Simulation summary

Crystal, Symmetry, experiment, Functional, Largest single-site spin moment (m_max) [μB]
H2NiO2, P-3m1, "ordered moment = 2 μB (beta, brucite type, powder, for Ni, neutron diffraction)", r²SCAN+rVV10, 1.686